When trigonal RbMgSbCl₆ in P312, #149 is calculated with DFT-PBEsol, the C33 is 14.78 GPa, the C44 is 6.50 GPa, the Poisson's ratio (Voigt–Reuss–Hill average) is 0.334, the aggregate compressional wave velocity VP is 2.983 km s⁻¹, the vt (polycrystal) is 1.490 km s⁻¹ and the Debye temperature from elastic constants is 158.1 K. We ran DFT-r2SCAN on Ca3Cu2Ga in P4/mmm and found that its C33 is 69.95 GPa, its C44 is 28.18 GPa, its Poisson's ratio (Voigt–Reuss–Hill average) is 0.259, its aggregate compressional wave velocity VP is 4.366 km s⁻¹, its vt (polycrystal) is 2.489 km s⁻¹ and its Debye temperature from elastic constants is 290.6 K. We ran DFT-PBEsol on hexagonal Nb₄InC₂O in P6̄m2, #187 and found that its C33 is 322.2 GPa, its C44 is 76.12 GPa, its Poisson's ratio (Voigt–Reuss–Hill average) is 0.302, its aggregate compressional wave velocity VP is 6.261 km s⁻¹, its vt (polycrystal) is 3.333 km s⁻¹ and its Debye temperature from elastic constants is 466.7 K. We ran DFT-PBEsol on tetragonal Ir₅CuAl₄ intermetallic in P4/mmm, #123 and found that its C33 is 388.0 GPa, its C44 is 142.2 GPa, its Poisson's ratio (Voigt–Reuss–Hill average) is 0.279, its aggregate compressional wave velocity VP is 5.446 km s⁻¹, its vt (polycrystal) is 3.015 km s⁻¹ and its Debye temperature from elastic constants is 422.9 K. We ran DFT-PBEsol on rhombohedral SrThBr₆ (strontium thorium bromide) in R3̄, #148 and found that its C33 is 18.65 GPa, its C44 is 8.88 GPa, its Poisson's ratio (Voigt–Reuss–Hill average) is 0.269, its aggregate compressional wave velocity VP is 2.017 km s⁻¹, its vt (polycrystal) is 1.133 km s⁻¹ and its Debye temperature from elastic constants is 113.1 K. When rhombohedral RuCuAl₄ intermetallic in R3̄m, #166 is calculated with DFT-PBEsol, the C33 is 203.8 GPa, the C44 is 40.18 GPa, the free-carrier plasma energy averaged over all directions is 5.769 eV, the ωp (basal plane) is 6.510 eV, the Drude plasma energy ħω_p along the c axis is 3.882 eV and the directionally averaged resistivity–mean free path product is 11.74 10⁻¹⁶ Ω m². When C40 CrSi2 in P6222 is calculated with DFT-PBEsol, the C33 is 439.1 GPa, the C44 is 160.2 GPa, the Poisson's ratio (Voigt–Reuss–Hill average) is 0.187, the aggregate compressional wave velocity VP is 9.167 km s⁻¹, the vt (polycrystal) is 5.689 km s⁻¹ and the Debye temperature from elastic constants is 825.1 K. In the lab, it shows a C33 of 385.2 GPa (single crystal), a C44 of 149.1 GPa (single crystal), a Poisson's ratio of 0.16 (single crystal) and a Debye temperature of 793 K (single crystal, from elastic constants, from the single-crystal elastic constants of Nakamura). When tetragonal ScGaAl intermetallic in P4/nmm, #129 is calculated with DFT-PBEsol, the C33 is 190.3 GPa, the C44 is 40.13 GPa, the free-carrier plasma energy averaged over all directions is 4.111 eV, the Drude plasma energy ħω_p along the c axis is 3.176 eV, the directionally averaged resistivity–mean free path product is 12.91 10⁻¹⁶ Ω m² and the in-plane ρλ product is 11.16 10⁻¹⁶ Ω m². We ran DFT (LDA) on FrGaTe2 in P63/mmc and found that its C33 is 71.50 GPa, its C44 is 11.82 GPa, its Poisson's ratio (Voigt–Reuss–Hill average) is 0.372, its aggregate compressional wave velocity VP is 2.614 km s⁻¹, its vt (polycrystal) is 1.181 km s⁻¹ and its Debye temperature from elastic constants is 124.0 K. We ran DFT-PBEsol on tetragonal BaSr₂CaPd intermetallic in P4/mmm, #123 and found that its C33 is 38.38 GPa, its C44 is 10.35 GPa, its directionally averaged resistivity–mean free path product is 29.46 10⁻¹⁶ Ω m², its in-plane ρλ product is 34.21 10⁻¹⁶ Ω m², its ρλ along the c-axis is 23.05 10⁻¹⁶ Ω m² and its Poisson's ratio (Voigt–Reuss–Hill average) is 0.279. We ran DFT-PBEsol on tetragonal TiW₅Sb₂ (titanium tungsten antimonide) in P4̄m2, #115 and found that its C33 is 419.4 GPa, its C44 is 94.48 GPa, its Poisson's ratio (Voigt–Reuss–Hill average) is 0.304, its aggregate compressional wave velocity VP is 5.032 km s⁻¹, its vt (polycrystal) is 2.669 km s⁻¹ and its Debye temperature from elastic constants is 349.5 K. When trigonal Zr₄S₂Se₅Te in P3m1, #156 is calculated with rVV10, the C33 is 44.20 GPa, the C44 is 10.67 GPa and the Poisson's ratio (Voigt–Reuss–Hill average) is 0.245. We ran DFT-PBEsol on rhombohedral Mo₄Pt intermetallic in R3̄m, #166 and found that its C33 is 482.1 GPa, its C44 is 96.23 GPa, its Poisson's ratio (Voigt–Reuss–Hill average) is 0.336, its aggregate compressional wave velocity VP is 5.715 km s⁻¹, its vt (polycrystal) is 2.842 km s⁻¹ and its Debye temperature from elastic constants is 382.3 K. When tetragonal CuIn₃N₂S₂ in P4̄m2, #115 is calculated with HSE12s, the C33 is 123.4 GPa, the C44 is 48.72 GPa, the Poisson's ratio (Voigt–Reuss–Hill average) is 0.329, the aggregate compressional wave velocity VP is 5.167 km s⁻¹, the vt (polycrystal) is 2.608 km s⁻¹ and the Debye temperature from elastic constants is 331.4 K. We ran DFT-r2SCAN on Mg2Cd3Se5 in I-4m2 and found that its C33 is 61.70 GPa, its C44 is 23.79 GPa, its Poisson's ratio (Voigt–Reuss–Hill average) is 0.357, its aggregate compressional wave velocity VP is 3.950 km s⁻¹, its vt (polycrystal) is 1.864 km s⁻¹ and its Debye temperature from elastic constants is 206.2 K. When tetragonal MgRuNi₂C (magnesium ruthenium nickel carbide) in P4/mmm, #123 is calculated with DFT-PBEsol, the C33 is 515.3 GPa, the C44 is 95.47 GPa, the Poisson's ratio (Voigt–Reuss–Hill average) is 0.283, the aggregate compressional wave velocity VP is 6.912 km s⁻¹, the vt (polycrystal) is 3.805 km s⁻¹ and the Debye temperature from elastic constants is 560.8 K. When trigonal Y₂ZrN₃ (yttrium zirconium nitride) in P3̄m1, #164 is calculated with HSE12s, the C33 is 423.1 GPa, the C44 is 157.2 GPa, the Poisson's ratio (Voigt–Reuss–Hill average) is 0.204, the aggregate compressional wave velocity VP is 8.055 km s⁻¹, the vt (polycrystal) is 4.910 km s⁻¹ and the Debye temperature from elastic constants is 680.0 K. We ran N12 on tetragonal Mg₄RhAg intermetallic in P4/mmm, #123 and found that its C33 is 73.63 GPa, its C44 is 63.20 GPa, its Poisson's ratio (Voigt–Reuss–Hill average) is 0.272, its aggregate compressional wave velocity VP is 4.900 km s⁻¹, its vt (polycrystal) is 2.741 km s⁻¹ and its Debye temperature from elastic constants is 348.6 K. When tetragonal LaRuCoB₂ (lanthanum ruthenium cobalt boride) in I4̄m2, #119 is calculated with DFT-PBEsol, the C33 is 178.9 GPa, the C44 is 42.64 GPa, the free-carrier plasma energy averaged over all directions is 2.894 eV, the ωp (basal plane) is 2.935 eV, the Drude plasma energy ħω_p along the c axis is 2.812 eV and the directionally averaged resistivity–mean free path product is 25.66 10⁻¹⁶ Ω m². We ran DFT-PBEsol on hexagonal Zr₆HfAl intermetallic in P6̄m2, #187 and found that its C33 is 181.1 GPa, its C44 is 38.41 GPa, its Poisson's ratio (Voigt–Reuss–Hill average) is 0.324, its aggregate compressional wave velocity VP is 4.609 km s⁻¹, its vt (polycrystal) is 2.351 km s⁻¹ and its Debye temperature from elastic constants is 282.5 K. We ran DFT-PBEsol on rhombohedral SrY₂Al₉ intermetallic in R3̄m, #166 and found that its C33 is 143.9 GPa, its C44 is 33.31 GPa, its Poisson's ratio (Voigt–Reuss–Hill average) is 0.266, its aggregate compressional wave velocity VP is 5.993 km s⁻¹, its vt (polycrystal) is 3.382 km s⁻¹ and its Debye temperature from elastic constants is 413.2 K. When hexagonal TiIrAs (titanium iridium arsenide) in P6̄2m, #189 is calculated with DFT-PBEsol, the C33 is 275.5 GPa, the C44 is 72.42 GPa, the Poisson's ratio (Voigt–Reuss–Hill average) is 0.340, the aggregate compressional wave velocity VP is 5.228 km s⁻¹, the vt (polycrystal) is 2.575 km s⁻¹ and the Debye temperature from elastic constants is 349.1 K. We ran DFT-PBEsol on YB2C2 in I4/mcm and found that its C33 is 224.7 GPa, its C44 is 85.01 GPa, its Poisson's ratio (Voigt–Reuss–Hill average) is 0.227, its aggregate compressional wave velocity VP is 8.839 km s⁻¹, its vt (polycrystal) is 5.255 km s⁻¹ and its Debye temperature from elastic constants is 804.3 K. When YB2C2 (P4/mbm) is measured, the Debye temperature is 680 K (polycrystal, calorimetric, T^3 term of the heat capacity). When rhombohedral Y₂VIr₃ intermetallic in R3̄m, #166 is calculated with DFT-PBEsol, the C33 is 327.7 GPa, the C44 is 48.22 GPa, the Poisson's ratio (Voigt–Reuss–Hill average) is 0.322, the aggregate compressional wave velocity VP is 4.792 km s⁻¹, the vt (polycrystal) is 2.456 km s⁻¹ and the Debye temperature from elastic constants is 316.4 K.